Calculated properties

Csᵢ[0] in CsHgLiSe₂ in C2/m (supercell size: 30 atoms) was studied in r2SCAN, where its largest displacement of a host atom equals 1.195 angstrom.
Within ωB97X, Al7P5As2 in Cm is found to have a calculated maximum gap around the Fermi energy of 6.792 eV and a calculated energy separation between the highest filled and lowest empty states of 6.792 eV.
Within PBEsol, P substituting for N in Ga7N3As4 in R3 (1 in 6) is found to have a calculated maximum gap around the Fermi energy of 0.218 eV and a calculated energy separation between the highest filled and lowest empty states of 0.218 eV.
Within HISS, the (10-10) surface of Mg2Ir3Sb in P-3m1 (11.5 Å film) is found to have a work function of 4.24 eV.
Zr6CoIn2 in P-62m was studied in MACE-MPA-0 (machine-learned potential), where its elastic stiffness coefficient c44 equals 50.83 GPa and its Voigt-Reuss-Hill Poisson ratio ν_VRH equals 0.320.
AmCl₃ in P6₃/m was studied in GAM (remark: doubtful), where its density of states within about 0.2 eV of the Fermi energy equals 1.642 states/eV per atom and its spin polarization near EF equals 100 %.
Within PBEsol, SrMgSe2 in R-3m is found to have a calculated lowest direct band-gap energy E_dir of 2.247 eV.
Within HSE06, C38-type AlGeMn is found to have a density of states within about 0.4 eV of the Fermi energy of 0.287 states/eV per atom, a spin polarization near EF of -16.29 % and a largest local magnetic moment (spin contribution) of 3.874 Bohr magnetons. When it is measured, the ordered moment is 1.7 μB (Cu2Sb type, for Mn, M(I) site).
Within r2SCAN, the CoFeSi (101̄0) surface in P6̄2m (5.1 Å thick film) (remark: doubtful) is found to have a work function of 4.47 eV.
The (010) surface of Au2CuSn3 in Cmcm (11.2 Å film) was studied in SG4, where its density of states within about 0.2 eV of the Fermi energy equals 0.490 states/eV per atom.
Within PET-OMat-S (machine-learned potential), Cd(Tl) in F₆Tl₂Zr in P3̄m1 (on 1 of 6 sublattice sites) is found to have a ΔE_sub of 1.70 eV.
Zn(Cd) in CdH₂O₂ in Cm (on 1 of 6 sublattice sites) was studied in evGW0@r2SCAN, where its calculated maximum gap around the Fermi energy equals 4.096 eV and its calculated energy separation between the highest filled and lowest empty states equals 4.096 eV. In the lab, CdH2O2 (P-3m1) shows a band gap of 4.45 eV (nanostructure, 40 nm, optical absorption).
Re(Ag) in chalcopyrite AgAlTe₂ (on 1 of 8 sublattice sites) was studied in HSE06, where its cell parameter a equals 6.381 angstrom, its unit-cell parameter c equals 11.99 angstrom, its average distance from the dopant site to its 4 nearest neighbors equals 2.646 angstrom and its ΔV/V (per-atom volumes) equals -1.001 %.
Within LDA, the (100) surface of MgSO4 in I-4 (5.2 Å film) (remark: doubtful: it includes the strain energy of another functional's geometry) is found to have a surface energy per unit area of 0.31 J/m^2.
Within HSE06, the Ag₂BaHfSe₄ (001) surface in I222 (4.2 Å thick film) is found to have a surface energy per unit area of 0.20 J/m^2.
Within optB88-vdW, the Co₂IrW (001) surface in Cmcm (8.3 Å thick film) is found to have a density of states within about 0.2 eV of the Fermi energy of 0.988 states/eV per atom, a spin polarization near EF of -26.16 % and a largest local magnetic moment (spin contribution) of 0.761 Bohr magnetons.
The (001) surface of Ru6Al5P in Immm (12.5 Å film) was studied in PBEsol, where its density of states within about 0.2 eV of the Fermi energy equals 0.847 states/eV per atom.
Within vdW-DF, IrPtSi₂Y in P4/nmm is found to have a density of states within about 0.4 eV of the Fermi energy of 0.328 states/eV per atom.
Within MS-B86bl, a (010) slab of Cr₂O₃ (≈8 Å thick, Cr → V substitution at the outermost Cr sites) is found to have a net magnetic moment μ of 1.00 μB/atom.
Ge₂Pd₂U in I4/mmm was studied in LDA (remark: not the ground state), where its density of states within about 0.2 eV of the Fermi energy equals 1.992 states/eV per atom, its spin polarization near EF equals 62.04 % and its largest local magnetic moment (spin contribution) equals 1.949 Bohr magnetons. In the lab, Ge2Pd2U (I4/mmm) shows an ordered moment of 2 μB (ThCr2Si2 type, for U).
the scheelite-type ErO₄V (001) surface (5.5 Å thick film) was studied in PBEsol, where its ⟨dNN⟩ equals 1.796 angstrom, its film thickness (nucleus to nucleus) equals 4.531 angstrom and its shortest interatomic distance d_min equals 1.683 angstrom.
Cu₂Ga₂Y in Fmmm was studied in r2SCAN, where its volume equals 16.9 A^3/atom.
Within r2SCAN, Hf₄N₅Sc in C2/m is found to have a density of states within about 0.4 eV of the Fermi energy of 0.257 states/eV per atom.
The (100) surface of YFe2Ge2 in I4/mmm (5.9 Å film) was studied in r2SCAN (remark: doubtful: it includes the strain energy of another functional's geometry), where its surface energy per unit area equals 1.55 J/m^2.